Calculations on L21 TiNi2Ga with PBEsol yield a bulk modulus K of 185 GPa.
In the lab, Xe (Fm-3m) at ambient pressure shows a bulk modulus of 3.64 GPa. With rVV10, we obtain for xenon (Xe) (space group P6_3/mmc) (at 1.5 gigapascals) a bulk modulus K of 15 GPa.
Calculations on YTi3N4 (space group P6_3/mmc) with HSE12s yield a bulk modulus K of 277 GPa.
With PET-OMat-S (machine-learned potential), we obtain for CuAlSTe (space group I212121) a bulk modulus K of 60 GPa.
With HSE06, we obtain for Au7Co (space group Fm-3m) (lattice parameters set to Ir7Co values) a bulk modulus K of 421 GPa.
With SevenNet-l3i5 (machine-learned potential), we obtain for Fe4CoPd2Ni (space group I4/mmm) a bulk modulus K of 155 GPa.
With PET-OMat-S (machine-learned potential), we obtain for Hf3Zr3NiSb2 (space group P-62m) a bulk modulus K of 118 GPa.
Calculations on Fe3Ni (space group R-3m) with r²SCAN yield a bulk modulus K of 187 GPa.
Calculations on W5Al2C3 (space group R-3m) with SevenNet-l3i5 (machine-learned potential) yield a bulk modulus K of 244 GPa.
Calculations on La2Cu2S5 (space group P4_2/m) with PBEsol yield a bulk modulus K of 74 GPa.
With EAM (force field), we obtain for Pd2PtFe5 (space group Cmmm) a bulk modulus K of 156 GPa.
Calculations on Cu2CoCl4 (space group I-42m) with MACE-MPA-0 (machine-learned potential) yield a bulk modulus K of 18 GPa.
Calculations on TaGe2 (space group Pnma) (on the lattice of MoGe2) with r²SCAN yield a bulk modulus K of 210 GPa.
Calculations on CdTiGa2 (space group P4/mmm) with WC yield a bulk modulus K of 106 GPa.
With r²SCAN, we obtain for HfTi2PdNi3Sb4 (space group Pm) a bulk modulus K of 107 GPa.
With SevenNet-0 (machine-learned potential), we obtain for Ba2AlBiO6 (space group Fm-3m) a bulk modulus K of 123 GPa.
Calculations on Sc9Al3N2 (space group P-3m1) with MACE-MPA-0 (machine-learned potential) yield a bulk modulus K of 80 GPa.
Calculations on Hf5AlC2 (space group P-6m2) with PET-OMat-S (machine-learned potential) yield a bulk modulus K of 126 GPa.
Calculations on SnZrBr6 (space group C2/m) with HSE06+D3 yield a bulk modulus K of 14 GPa.
With PET-OMat-S (machine-learned potential), we obtain for CrHf2Pd (space group Fm-3m) a bulk modulus K of 152 GPa.
With LDA, we obtain for MnCr3Te4 (space group P-42m) a bulk modulus K of 27 GPa.
Calculations on TiIr2Ga (space group I4/mmm) with PBEsol yield a bulk modulus K of 255 GPa.
Calculations on C6H18N8O6S2 (space group P-1) with rVV10 yield a bulk modulus K of 24 GPa.
Calculations on TiPdAl (space group P6_3/mmc) with r²SCAN yield a bulk modulus K of 149 GPa.
Calculations on Pt5Cu (space group P4/mmm) with PET-OMat-S (machine-learned potential) yield a bulk modulus K of 218 GPa.
With MACE-MPA-0 (machine-learned potential), we obtain for TaRuCoAl (space group Pmmm) a bulk modulus K of 245 GPa.
Calculations on RbZnInCl6 (space group P312) with optPBE-vdW yield a bulk modulus K of 20 GPa.
Calculations on Ag3AlS4 (space group I-42m) with MACE-MPA-0 (machine-learned potential) yield a bulk modulus K of 63 GPa.
With r²SCAN, we obtain for Mn7Ge (space group Fm-3m) a bulk modulus K of 41 GPa.
Calculations on Li5BiO5 (space group C2/m) with MACE-MPA-0 (machine-learned potential) yield a bulk modulus K of 81 GPa.
Calculations on Cs2LiRhF6 (space group P-3m1) with LDA+U yield a bulk modulus K of 42 GPa.
With r²SCAN, we obtain for TlAgCdS2 (space group P2/c) a bulk modulus K of 26 GPa.